First-principles data

Compound; Symmetry; System; lab value; Method; Remark; Volume per atom [Å³ per atom]
tetragonal CsLiCdS2; I-4m2; -; -; HSE06; -; 26.2
Ca4Cu4SbAs3; I4mm; at 5 GPa; -; PET-OMat-S (machine-learned potential); -; 19.2
HfSnO4; Cmmm; -; -; SevenNet-0 (machine-learned potential); -; 12.7
tetragonal HfRh2Ga; I4/mmm; -; -; PBEsol; -; 15.1
orthorhombic ZrTiN2O; Fmm2; -; -; r2SCAN+D3(BJ)-ATM; -; 15.8
orthorhombic CdHg3SSeTe2; Amm2; -; -; HSE06; -; 31.3
triclinic MnIn2S2Se2; P1; -; -; SevenNet-l3i5 (machine-learned potential); -; 27.4
tetragonal CaMgSi; P4/nmm; -; CaMgSi (Pnma): volume 22.68 Å³/atom (100 K, diffraction); r2SCAN+D3(BJ); -; 22.8
orthorhombic TeO2; Fdd2; -1% [010] uniaxial strain; unstrained TeO2 (P41212): volume 14.66 Å³/atom (diffraction); PBEsol; doubtful: it relaxed to a cell whose proportions differ from the given one's by over 8%; 15.4
tetragonal RuRhAl2; P4/mmm; -; -; BEEF-vdW; -; 13.6
rhombohedral CaB2GeO6; R-3; -; -; optB88-vdW; -; 10.2
hexagonal Sr3ZnAl3Si2; P-62m; -; -; revTPSS; -; 22.6
BaIrGe3; I4mm; -; -; PBEsol; -; 20.8
V6AlGe; Amm2; -; -; PET-OMat-S (machine-learned potential); -; 13.7
cubic CaSnF6; Fm-3m; under an applied pressure of 4 GPa; -; r2SCAN; -; 17.7
rhombohedral SrCa3Zn6Ga2; R3m; -; -; HSE06; -; 21.3